DFT results

crystal; space group; case; measured; method; remark; result
LaVSe4; I41/a; -; -; r²SCAN; -; incompressibility 55 GPa
C2HgN2Se2; C2/m; -; -; r2SCAN+D4; -; enthalpy of formation 0.34 eV/atom
Hg2PdK2Cl8; C2/m; +3% (100) biaxial strain, out-of-plane dimension fixed; -; r²SCAN; -; calculated band gap 2.00 eV
Mg2ScWO6; R3; R3 order with 12% unlike pairs; -; WC; doubtful: it includes the strain energy of another functional's geometry; energy per atom referenced to the R3-ordered phase with 100% unlike pairs 158.7 meV atom⁻¹
Cu3Ni2Ru; Pm; -; -; PBEsol; -; enthalpy of formation 0.10 eV/atom
Ba2PbScTi2O9; P-3m1; -; -; PBEsol; -; enthalpy of formation -2.86 eV/atom
ilmenite-type SnCaO3; -; biaxial ε∥ = -1.5%, (0001) plane; unstrained SnCaO3 (R-3): volume = 13.29 Å³/atom (diffraction); HSE06; -; volume per atom 13.2 Å³/atom
Ni4In5; I4/mmm; -; -; HSE06; -; enthalpy of formation 0.17 eV/atom
MnNaKH6; P4/nmm; -; -; PBEsol+DMFT; -; "long-time d-shell moment in the paramagnet (maximum over sites) 3.247 μ_B; largest unscreened (instantaneous) d-shell local moment 3.409 μ_B"
Hg8Se3Te5; P3m1; -; -; revPBE0; doubtful: the run may have ended in a false, metastable or unconverged electronic or spin state; calculated band gap 0.40 eV
C6H18Cr2N12; R-3; -; -; SOGGA11; -; net magnetic moment μ 0.16 μ_B/atom
CoAgAl2; Fm-3m; at 7.5 GPa; -; PET-OMat-S (machine-learned potential); -; volume per atom 13.3 Å³/atom
LaCl3; P63/mmc; -; -; SevenNet-0 (machine-learned potential); -; volume per atom 24.7 Å³/atom
Sb4SSe3Te2; R3m; biaxial ε∥ = -2%, (0001) plane; -; r2SCAN+D3(BJ); -; volume per atom 27.7 Å³/atom
InCu5F8; R-3m; -; -; MN15-L; -; density of states within about 0.4 eV of the Fermi energy 0.902 states/eV per atom
MnBa2TeO6; P4/mmm; P4/mmm atomic arrangement with 33% mixed pairs; -; SevenNet-l3i5 (machine-learned potential); -; relative energy E_rel (reference: Fm-3m ordering) 107.7 meV atom⁻¹
cotunnite HfO2; -; biaxial ε∥ = -3%, (001) plane; unstrained HfO2 (P21/c): volume = 11.53 Å³/atom (diffraction); r²SCAN; -; volume per atom 9.4 Å³/atom
NbTe; P63/mmc; -; -; PBEsol; -; "c13 121.5 GPa; c33 238.6 GPa; c44 135.3 GPa; isotropic Poisson ratio (VRH) 0.276; vL (polycrystal) 5.027 km s⁻¹; transverse acoustic velocity vT in polycrystalline form 2.795 km s⁻¹"
BeCo2Si; P4/mmm; -; -; HSE12s; without LO-TO splitting; highest phonon wavenumber at q = 0 (without LO–TO splitting) 561 cm-1
C2F6Br5SeTa; Cmc21; -; -; DSH; -; calculated min. direct gap 4.791 eV
Ir2Mo5Ti; P-4m2; +3% [100] uniaxial strain; -; MACE-MPA-0 (machine-learned potential); -; "strain energy Es 11.13 meV atom⁻¹; σ_uniaxial (tensile > 0) 7.888 GPa"
Pt5Ni2; I4/mmm; -; -; PBEsol; -; "density of states within about 0.2 eV of the Fermi energy 1.727 states/eV per atom; near-EF spin polarization -14.94 %; maximum spin magnetic moment on a single atom 0.601 μ_B"
Sc2VPO8; I-4m2; at 3 GPa; -; PET-OMat-S (machine-learned potential); -; volume per atom 11.3 Å³/atom
Mg5HgSSe5; R3; -; -; PBEsol; -; electron band mass 0.17 m_0